Calculated properties

rhombohedral rubidium nickel bismuth sulfide (RbNi3BiS2) in R-3m, rhombohedral by r²SCAN+rVV10 → E_f -0.4 eV per atom
rhombohedral sodium hexachlorotantalate in R-3, rhombohedral by GGA-PBE → E_f -1.5 eV per atom; vs lab value: NaTaCl6 (phase not stated): formation enthalpy -1288.6 kJ/mol, or -1.6694 eV/atom (single crystal, 298 K)
orthorhombic sodium copper sulfide (NaCuS) in Pnma, orthorhombic by r²SCAN → E_f -0.8 eV per atom
hexagonal potassium lithium niobium oxide (KLi2NbO4) in P63cm, hexagonal by r²SCANh → E_f -2.5 eV per atom
Cr3S4 in I41/amd by r²SCAN → E_f -1.0 eV per atom; vs lab value: Cr3S4 (brezinaite, C2/m): formation enthalpy -599.2 kJ/mol, or -0.8872 eV/atom (298.15 K)
tetragonal lead mercury fluoride (PbHgF6) in I4122, tetragonal by GGA-PBEsol → E_f -1.6 eV per atom
monoclinic Sr2MnOF5 in C2/m, monoclinic by r²SCAN+U → E_f -3.6 eV per atom
tetragonal zinc aluminum selenide in I-4, tetragonal by GGA-PBE → E_f -0.8 eV per atom
orthorhombic NiPd3 intermetallic in Pnma, orthorhombic by r²SCAN → E_f 0.0 eV per atom
trigonal Tb2CH2 in P-3m1, trigonal by GGA-PBE → E_f -0.5 eV per atom
hexagonal lanthanum manganese iodide (La2Mn2I) in P63/mmc, hexagonal by GGA-PBE → E_f -0.4 eV per atom
monoclinic TaSbO4 in C2/c, monoclinic by GGA-PBE → E_f -2.2 eV per atom
tetragonal MoBO4 in I41/amd, tetragonal by r²SCAN → E_f -2.2 eV per atom
tetragonal ordered Hg0.5Zn0.5Te in P-4m2, tetragonal by r²SCAN → E_f -0.4 eV per atom
rhombohedral neodymium tantalum sulfide (NdTa3S6) in R32, rhombohedral by GGA-PBE → E_f -1.4 eV per atom
orthorhombic GdPt intermetallic in Pnma, orthorhombic by r²SCAN → E_f -1.3 eV per atom; vs lab value: formation enthalpy -218.6 kJ/mol, or -1.133 eV/atom (powder, direct synthesis calorimetry)
trigonal potassium lutetium gold oxide (KLu2AuO4) in P-3m1, trigonal by r²SCAN → E_f -2.7 eV per atom
TlSe-type InGaSe2 in I4/mcm by GGA-PBE → E_f -0.5 eV per atom
cubic sodium yttrium osmium hydride (NaYOsH6) in F-43m, cubic by r²SCAN → E_f -0.6 eV per atom
cubic nickel technetium fluoride (NiTcF6) in Pn-3, cubic by r²SCAN+U → E_f -2.4 eV per atom
hexagonal Y6CoBi2 intermetallic in P-62m, hexagonal by LDA → E_f -0.6 eV per atom
trigonal potassium silver sulfide (KAg3S2) in P-3m1, trigonal by HSE → E_f -0.5 eV per atom
monoclinic cesium zinc manganese oxide (Cs2ZnMnO4) in Pc, monoclinic by r²SCAN+U → E_f -1.7 eV per atom
rhombohedral NaBaFeRhO6 in R3, rhombohedral by r²SCAN+U → E_f -1.6 eV per atom
rhombohedral Ti2Be3Ga intermetallic in R-3m, rhombohedral by r²SCAN → E_f -0.3 eV per atom
orthorhombic cesium potassium manganese oxide (Cs2KMnO4) in Pmn21, orthorhombic by r²SCAN+U → E_f -1.8 eV per atom
monoclinic mercury(I) nitrate in C2/m, monoclinic by r²SCAN+D4 → E_f -0.4 eV per atom
tetragonal W5SiB2 in I4/mcm, tetragonal by GGA-PBE → E_f -0.3 eV per atom
InF3 in R-3c by HSE → E_f -2.7 eV per atom; vs lab value: formation enthalpy -1189 kJ/mol
monoclinic ordered Cs0.75K1.25O in Cm, monoclinic, spin-unpolarized by r²SCAN → E_f -1.1 eV per atom
hexagonal Zr2CAs in P63/mmc, hexagonal by r²SCAN → E_f -1.1 eV per atom
tetragonal cesium lithium iodide (CsLi2I3) in P-4m2, tetragonal by r²SCAN → E_f -1.5 eV per atom